2H-CSi, -0.75% [11-20] uniaxial strain by PET-OMat-S (machine-learned potential) -> volume 10.4 Å³ per atom; vs measured: unstrained CSi (P63mc): volume = 10.34 Å³/atom (diffraction)
NaNbNiO4 (P4_322, #95) by PBE+U -> volume 12.6 Å³ per atom